{"compound": "Zn₄HgMg₃Se₈", "space_group": "P3m1", "method": "HSE06", "calculated lowest direct bandgap [eV]": 1.542}
{"compound": "Al6SbAs5", "space_group": "R3", "method": "LC-ωPBE", "calculated lowest direct bandgap [eV]": 6.679}
{"compound": "N", "space_group": "P42/mnm", "experiment": "N2 (Pa-3): optical gap = 8.5 eV (film, 6 K, VUV absorption)", "method": "GW (G0W0@HSE06)", "calculated lowest direct bandgap [eV]": 13.93}
{"compound": "PbMgLi₂S₄", "space_group": "I-4", "method": "mBJ", "calculated lowest direct bandgap [eV]": 2.373}
{"compound": "Tl2SnSe3", "space_group": "P-1", "experiment": "Tl2SnSe3 (Pnma): band gap = 1.3 eV", "method": "r²SCAN", "calculated lowest direct bandgap [eV]": 0.997}
{"compound": "alpha-Li₃Sb", "system": "(0001) biaxial strain, ε = +2.4%", "experiment": "Li3Sb (Fm-3m): smallest direct gap = 3.1 eV (film, optical)", "method": "GW (G0W0@PBEsol)", "calculated lowest direct bandgap [eV]": 2.562}
{"compound": "C₃H₁₂GaN", "space_group": "R3m", "system": "6 GPa", "method": "HSE06+D3", "calculated lowest direct bandgap [eV]": 6.906}
{"compound": "C10H6O6", "space_group": "C2/c", "system": "at 1.5 GPa", "method": "HSE06+D3", "calculated lowest direct bandgap [eV]": 3.337}
{"compound": "Sn₂CaTe₃", "space_group": "P-3m1", "system": "(0001) biaxial strain, ε = -2%", "method": "PBEsol", "calculated lowest direct bandgap [eV]": 0.495}
{"compound": "C₂₄H₂₀O₄", "space_group": "P2₁/c", "system": "4 GPa", "method": "r2SCAN+D4", "calculated lowest direct bandgap [eV]": 0.242}
{"compound": "Ti4IrRh3As4", "space_group": "P-43m", "method": "LDA", "calculated lowest direct bandgap [eV]": 0.805}
{"compound": "KTaO3", "space_group": "Pm-3m", "experiment": "smallest direct gap = 4.35 eV (single crystal, spectroscopic ellipsometry)", "method": "HSEsol", "calculated lowest direct bandgap [eV]": 4.064}
{"compound": "SnAlAuSe₄", "space_group": "I-4", "method": "HSE06", "calculated lowest direct bandgap [eV]": 1.512, "hole effective mass (harmonic mean over directions) [m0]": 0.325, "Voigt–Reuss–Hill shear modulus [GPa]": 17.01, "E_VRH [GPa]": 43.54, "C11 [GPa]": 47.29, "C12 [GPa]": 20.55}
{"compound": "H4Hg2N2BrCl", "space_group": "Pmm2", "method": "rev-vdW-DF2", "calculated lowest direct bandgap [eV]": 2.425}
{"compound": "Mg₂Ba₂SiGe", "space_group": "Pmc2₁", "method": "AK13", "calculated lowest direct bandgap [eV]": 0.758}
{"compound": "Li₂MgSiS₄", "space_group": "I-42m", "system": "lattice parameters set to MgLi₂SiSe₄ values", "method": "HSEsol", "calculated lowest direct bandgap [eV]": 3.887, "median photon energy hν for optical transitions [eV]": 8.034}
{"compound": "Ti₂BaO₅", "space_group": "Pnma", "system": "+1.5% (100) biaxial strain, out-of-plane dimension fixed", "method": "HSE06", "calculated lowest direct bandgap [eV]": 4.691}
{"compound": "α-CF₄", "system": "4 GPa", "method": "CAM-B3LYP", "calculated lowest direct bandgap [eV]": 15.88}
{"compound": "Au₂GaLuBa₂Te₆", "space_group": "C2/m", "method": "HSE06", "calculated lowest direct bandgap [eV]": 0.249}
{"compound": "RaZn2P2", "space_group": "P-3m1", "method": "HSE06", "calculated lowest direct bandgap [eV]": 1.377}
{"compound": "ZnHgMg₃S₅", "space_group": "R3m", "method": "HSE06", "calculated lowest direct bandgap [eV]": 2.241}
{"compound": "C28H16S2", "space_group": "P21/c", "method": "HISS", "calculated lowest direct bandgap [eV]": 3.081}
{"compound": "Ga₆N₃P₂As", "space_group": "Pmm2", "method": "HSE06", "remark": "doubtful", "calculated lowest direct bandgap [eV]": 0.466}
{"compound": "AlGa₄N₂As₃", "space_group": "Imm2", "method": "evGW0@r2SCAN", "calculated lowest direct bandgap [eV]": 1.266}
{"compound": "C₈H₄As₂", "space_group": "P2₁/c", "method": "HSE06+D3", "calculated lowest direct bandgap [eV]": 1.614}
{"compound": "LiYO₂", "space_group": "P6₃/mmc", "method": "PBEsol", "calculated lowest direct bandgap [eV]": 3.350}
{"compound": "CdLaCsTe₃", "space_group": "Cmcm", "method": "CAM-B3LYP", "calculated lowest direct bandgap [eV]": 5.214}
{"compound": "ordered Ge₀.₁₂₅Si₀.₈₇₅", "space_group": "I-42m", "method": "HSE06@PBE", "calculated lowest direct bandgap [eV]": 1.226}
{"compound": "ZnCaAsI", "space_group": "R-3m", "system": "sheared by +1.8% between the [1-100] and [0001] axes", "method": "LDA", "calculated lowest direct bandgap [eV]": 0.874}
{"compound": "Y₃AgAs₂Te₂", "space_group": "P-4m2", "method": "r²SCAN", "calculated lowest direct bandgap [eV]": 1.572}
{"compound": "Sr₂CPNIBr", "space_group": "Pm", "method": "HSE06", "calculated lowest direct bandgap [eV]": 3.925}
{"compound": "CdBH5", "space_group": "C2/c", "system": "-1.5% biaxial strain in the (001) plane", "method": "GLLB-SC", "calculated lowest direct bandgap [eV]": 3.970}